{"formula": "Al2SeS", "sg": "Cmme", "case": "2 + 2 superlattice", "xc": "r²SCAN", "hole effective mass mh* harmonically averaged over directions [mₑ]": 0.258}
{"formula": "tetragonal NiCoPt₄", "sg": "P4/nmm, #129", "case": "2/2 SL", "xc": "LDA", "total magnetic moment per atom [μB/atom]": 0.6}
{"formula": "cubic CoFe₂Ge", "sg": "F4̄3m, #216", "xc": "r²SCAN", "mean density of states in a window of roughly ±0.4 eV centred on EF [states/eV per atom]": 0.632, "DOS spin polarization near EF [%]": -35.61, "largest on-site spin moment [Bohr magnetons]": 2.812}
{"formula": "RuB2", "sg": "Pmmn", "xc": "TM", "mean density of states in a window of roughly ±0.4 eV centred on EF [states/eV per atom]": 0.254}
{"formula": "monoclinic ordered CaZn₀.₅Cd₀.₅P", "sg": "Cm, #8", "case": "1/1 SL", "xc": "PET-OMat-S (machine-learned potential)", "θD from the mean sound velocity [K]": 313.5}
{"formula": "V5Pt", "sg": "Cmmm", "xc": "HSE", "calculated electronic band gap [eV]": 0.0}
{"formula": "WC-type tantalum nitride", "lab value": "TaN (ε, hexagonal B35): band gap 0 eV (a metal, no gap)", "xc": "AM05", "calculated electronic band gap [eV]": 0.0}
{"formula": "tetragonal ordered Ta₀.₅Nb₀.₅Al₃", "sg": "P4/nmm, #129", "case": "2/2 SL", "xc": "HSE", "average volume per atom [Å³/atom]": 16}
{"formula": "gamma′-Co₃Ta", "xc": "WC", "mean density of states in a window of roughly ±0.4 eV centred on EF [states/eV per atom]": 1.070}
{"formula": "orthorhombic copper indium telluride", "sg": "Pmn2₁, #31", "lab value": "CuInTe2 (I-42d): volume 29.33 Å³/atom (diffraction)", "xc": "r2SCAN+rVV10", "average volume per atom [Å³/atom]": 30}
{"formula": "orthorhombic BiGaInAs", "sg": "Pmm2, #25", "case": "3/3 SL", "xc": "vdW-DF3-opt1", "mean density of states in a window of roughly ±0.4 eV centred on EF [states/eV per atom]": 0.141}
{"formula": "CaCe3Se2S2", "sg": "Pmm2", "case": "2 + 2 superlattice", "xc": "GGA-PBEsol", "total magnetic moment per atom [μB/atom]": 0.3}
{"formula": "monoclinic ordered TiNiSi₀.₅Ge₀.₅", "sg": "P2₁/m, #11", "case": "2/2 SL", "xc": "GGA-PBEsol", "mean density of states in a window of roughly ±0.4 eV centred on EF [states/eV per atom]": 0.534, "arithmetic mean of the Voigt and Reuss shear moduli [GPa]": 102.3, "Hill-averaged Young's modulus [GPa]": 258.2, "max. Γ phonon freq. (computed cell) [cm^-1]": 425.3, "Poisson's ratio (Hill)": 0.263, "longitudinal acoustic velocity (polycrystalline average) [km s⁻¹]": 6.932}
{"formula": "InSb₂Se", "case": "two-dimensional structure, bilayer, one layer rotated by 180°, Sb directly above Se", "xc": "HSE03", "calculated electronic band gap [eV]": 0.0}
{"formula": "tetragonal ordered NaSr₀.₅Ca₀.₅Sb", "sg": "P4̄m2, #115", "case": "3/3 SL", "xc": "PET-MAD-S 1.6 (machine-learned potential)", "heat of formation [eV per atom]": -1.0}
{"formula": "Ba2Sr2SeSTe2", "sg": "Pmm2", "case": "1 + 1 superlattice", "xc": "r²SCAN", "heat of formation [eV per atom]": -2.2}
{"formula": "cubic manganese telluride", "sg": "Fm3̄m, #225", "lab value": "MnTe (P63/mmc): formation enthalpy -109 kJ/mol (at 298 K, from electromotive forces at 300–450 K)", "xc": "GGA-PBEsol", "remark": "not the ground state", "heat of formation [eV per atom]": 0.1}
{"formula": "cubic Cr₂W", "sg": "Fd3̄m, #227", "xc": "r²SCAN", "average volume per atom [Å³/atom]": 13}
{"formula": "hexagonal Ni₃Sb", "sg": "P6₃/mmc, #194", "xc": "r²SCAN", "ρ_calc [g/cc]": 9.832, "average nearest-neighbor distance [Å]": 2.567, "unit cell dimension a [Å]": 5.236, "unit-cell parameter c [Å]": 4.237, "avg. distance from Sb to its 12 NNs [Å]": 2.622}
{"formula": "hexagonal AlMgB₄", "sg": "P6/mmm, #191", "case": "2/2 SL", "lab value": "AlMgB4 (phase not stated): band gap 0 eV (a metal, no gap)", "xc": "OFR2", "calculated electronic band gap [eV]": 0.0}
{"formula": "orthorhombic ordered RbSr₀.₅Ca₀.₅As₀.₅P₀.₅", "sg": "Pmm2, #25", "case": "1/1 SL", "xc": "SCAN", "hole effective mass mh* harmonically averaged over directions [mₑ]": 1.037}
{"formula": "hexagonal Pt₃Ta", "sg": "P6̄m2, #187", "xc": "AM05", "mean density of states in a window of roughly ±0.4 eV centred on EF [states/eV per atom]": 0.696}
{"formula": "face-centered cubic nickel", "lab value": "ordered moment 0.6 μB (fcc, for Ni, 0 K, neutron diffraction)", "xc": "PBEsol+SOC", "mean density of states in a window of roughly ±0.4 eV centred on EF [states/eV per atom]": 1.506, "largest on-site spin moment [Bohr magnetons]": 0.648, "maximum magnitude of the site-projected orbital moment [Bohr magnetons]": 0.047}
{"formula": "hexagonal Ti₂ON", "sg": "P6̄2m, #189", "case": "1/1 SL", "xc": "PBEsol+DMFT", "largest long-lived d-shell local moment in the paramagnetic state [Bohr magnetons]": 0.154, "largest instantaneous d-shell magnetic moment [Bohr magnetons]": 1.484, "quasiparticle mass enhancement": 1.188}